## Na5CuO4 (P4/nmm)
r2SCAN meta-GGA results
calculated direct gap E_g^dir: 0.86 eV

## Ba3Al2As4 (C2/c)
HSE06 hybrid DFT results
calculated direct gap E_g^dir: 1.62 eV
calculated E_gap with SO coupling: 1.59 eV

## Cu2IBr (I-42d)
HSE06 hybrid DFT results
calculated direct gap E_g^dir: 2.47 eV
calculated E_gap with SO coupling: 2.32 eV
calculated minimum vertical band gap in the presence of SOC: 2.32 eV

## Fe(N2H4)(PO4) (Pccn)
HSE06 hybrid DFT results
calculated direct gap E_g^dir: 3.41 eV

## PdCrGeO6 (P42nm)
HSE06 hybrid DFT results
calculated direct gap E_g^dir: 2.26 eV

## K2BO3 (P63/mmc)
HSE06 hybrid DFT results
calculated direct gap E_g^dir: 2.13 eV

## K3Sb(NO3)3F3 (Cmc21)
HSE06 hybrid DFT results
calculated direct gap E_g^dir: 5.29 eV
calculated E_gap with SO coupling: 5.29 eV
calculated minimum vertical band gap in the presence of SOC: 5.29 eV

## SrHg2Br6 (C2/m)
HSE06 hybrid DFT results
calculated direct gap E_g^dir: 2.51 eV
calculated E_gap with SO coupling: 2.34 eV
calculated minimum vertical band gap in the presence of SOC: 2.45 eV

## C6H16FeN2O6P2 (P-1)
HSE06 hybrid DFT results
calculated direct gap E_g^dir: 3.41 eV
calculated E_gap with SO coupling: 3.39 eV

## RbAsClF3 (P-1)
HSE06 hybrid DFT results
calculated direct gap E_g^dir: 5.93 eV
calculated E_gap with SO coupling: 5.82 eV

## CaVF6 (C2/m)
HSE06 hybrid DFT results
calculated direct gap E_g^dir: 3.32 eV

## Zn4MnS5 (Cm)
HSE06 hybrid DFT results
calculated direct gap E_g^dir: 3.34 eV

## CsRb5Cl6 (C2/m)
HSE06 hybrid DFT results
calculated direct gap E_g^dir: 6.32 eV
calculated E_gap with SO coupling: 6.27 eV

## TbSb2O4Cl (P4/mmm)
r2SCAN meta-GGA results
remark: 4f levels left out
calculated direct gap E_g^dir: 1.91 eV
calculated E_gap with SO coupling: 1.17 eV
calculated minimum vertical band gap in the presence of SOC: 1.88 eV

## C11H10N4O (Aea2)
HSE06 hybrid DFT results
calculated direct gap E_g^dir: 4.17 eV
calculated E_gap with SO coupling: 4.14 eV

## CrSAt (Pmmn)
r2SCAN+rVV10 results
calculated direct gap E_g^dir: 0.64 eV
calculated E_gap with SO coupling: 0.06 eV

## zinc phosphorus triselenide (Zn2P2Se6) (C2/m)
HSE06 hybrid DFT results
calculated direct gap E_g^dir: 2.55 eV
calculated E_gap with SO coupling: 2.17 eV

## RaMn(CO3)F2 (P63/m)
HSE06 hybrid DFT results
calculated direct gap E_g^dir: 5.55 eV
calculated E_gap with SO coupling: 5.50 eV

## Cu2ZrSeS2 (C2/m)
HSE06 hybrid DFT results
calculated direct gap E_g^dir: 1.18 eV
calculated E_gap with SO coupling: 1.03 eV

## CeCuInS3 (Cmcm)
HSE06 hybrid DFT results
calculated direct gap E_g^dir: 1.15 eV
calculated E_gap with SO coupling: 0.94 eV

## C17H13ClO2 (P21)
r2SCAN+rVV10 results
calculated direct gap E_g^dir: 3.48 eV

## FrNa2Be6(BO3)5 (C2)
HSE06 hybrid DFT results
calculated direct gap E_g^dir: 6.10 eV
calculated E_gap with SO coupling: 6.09 eV
calculated minimum vertical band gap in the presence of SOC: 6.09 eV

## Cs2Ga2TeS3 (Cm)
HSE06 hybrid DFT results
calculated direct gap E_g^dir: 3.63 eV
calculated E_gap with SO coupling: 3.21 eV
calculated minimum vertical band gap in the presence of SOC: 3.53 eV

## C13H8AuN3S2 (C2)
HSE06 hybrid DFT results
calculated direct gap E_g^dir: 3.12 eV
calculated E_gap with SO coupling: 3.11 eV
calculated minimum vertical band gap in the presence of SOC: 3.14 eV

## Cs4EuBr6 (R-3c)
r2SCAN+rVV10 results
calculated direct gap E_g^dir: 1.15 eV

## Ca5SnSe6 (C2/m)
HSE06 hybrid DFT results
calculated direct gap E_g^dir: 2.89 eV
calculated E_gap with SO coupling: 2.53 eV
calculated minimum vertical band gap in the presence of SOC: 2.87 eV

## Ag2MnSiSe4 (I-42m)
HSE06 hybrid DFT results
calculated direct gap E_g^dir: 1.86 eV

## La4Ti3O12 (P-1)
HSE06 hybrid DFT results
calculated direct gap E_g^dir: 3.46 eV
calculated E_gap with SO coupling: 3.43 eV
experiment: La4Ti3O12 (R-3): band gap 3.95 eV (powder, diffuse reflectance onset), optical gap 3.9 eV (at an unstated temperature, from a diffuse-reflectance Tauc plot, on a powder)

## defect stannite zinc thiogallate
HSE06 hybrid DFT results
calculated direct gap E_g^dir: 3.13 eV
calculated E_gap with SO coupling: 3.10 eV

## BaV2TeO8 (P21/c)
HSE06 hybrid DFT results
calculated direct gap E_g^dir: 3.96 eV
calculated E_gap with SO coupling: 3.86 eV
calculated minimum vertical band gap in the presence of SOC: 3.94 eV

## C9H9BN6O3 (P63/m)
r2SCAN+rVV10 results
calculated direct gap E_g^dir: 3.72 eV

## MgHgS2 (Cm)
HSE06 hybrid DFT results
calculated direct gap E_g^dir: 2.54 eV
calculated E_gap with SO coupling: 2.49 eV
calculated minimum vertical band gap in the presence of SOC: 2.52 eV